Simulation summary

According to DFT-PBEsol, CoP4 in Immm has a V/N of 14.5 A^3/atom.

At the DFT-PBEsol level, CrNi3 in R-3m (-2.4% biaxial strain in the (0001) plane) shows a net magnetic moment μ of 0.28 μB/atom.

According to PET-OMat-S (machine-learned potential), ordered Sn0.1Si0.4Ge0.5 in Cm (+0.75% uniaxial strain along [010]) has a V/N of 23.4 A^3/atom.

At the DFT (LDA) level, B2 MgAg (+3% uniaxial strain along [110]) shows a lowest Γ-point phonon frequency excluding acoustic modes (imaginary reported as negative) of 200.7 1/cm.

At the MACE-MPA-0 (machine-learned potential) level, Fe4Ni in R-3m shows a ΔEf of 0.04 eV per atom.

According to DFT-PBEsol, ordered Zr0.75Ti0.25Se2 in Pmm2 has a calculated Eg^dir of 0.269 eV.

According to MACE-MPA-0 (machine-learned potential), TaSbO5 in P2/m has a lowest Γ-point phonon frequency excluding acoustic modes (imaginary reported as negative) of -141.6 1/cm.

When CrN (Fm-3m) is measured, the volume is 8.92 Å³/atom (diffraction). At the RPBE level, CrN in P6_3/mmc shows a V/N of 8.3 A^3/atom.

At the MEAM (force field) level, NiFe2Co in I4/mmm (remark: doubtful: it relaxed to a cell whose proportions differ from the given one's by over 8%) shows an arithmetic mean of the Voigt and Reuss shear moduli of 53.93 GPa, a VRH Young's modulus of 148.4 GPa, a Poisson's ratio (Voigt–Reuss–Hill average) of 0.376, an isotropic aggregate VP of 5.726 km/s, a transverse acoustic velocity vT in polycrystalline form of 2.556 km/s and an elastic Debye temperature θD of 380.0 K.

At the DFT (LDA) level, GeZn2O3 in P63mc shows a CBM effective mass of 0.28 m_0.

According to DFT-PBEsol, HfGeO4 in Cmmm (-2.4% biaxial strain in the (010) plane) has a lowest Γ-point phonon frequency excluding acoustic modes (imaginary reported as negative) of 73.33 1/cm, an average high-frequency dielectric constant of 4.549 and a long-wavelength index of refraction (isotropic average) of 2.133.

At the DFT-r2SCAN level, HfZrTi2N4 in Cccm shows an average DOS within approximately ±0.4 eV of the Fermi level of 0.380 states/eV per atom and an energy relative to the ordered I-4m2 structure of -8.046 meV/atom.

According to DFT-PBE, W4GaS8 in F-43m (+0.75% biaxial strain in the (001) plane) has a calculated density of 7.410 g/cm3, a mean distance to the closest neighbouring atom of 2.353 Å, a distance from sulfur to the closest atom in its first coordination shell of 2.335 Å, a longest S–neighbour distance in the first coordination sphere of 2.614 Å and an out-of-plane strain ε⊥ for the (001) orientation of -0.705 %.

According to SCAN, IrCoNiSi6 in P3m1 (at 4.5 GPa) has a calculated bandgap of 0.00 eV.

At the r2SCAN+rVV10 level, Hf2Zr3TiN6 in P3m1 shows an average DOS within approximately ±0.4 eV of the Fermi level of 0.323 states/eV per atom.

At the DFT-r2SCAN level, GaAlNAs in P3m1 shows a V/N of 16.3 A^3/atom.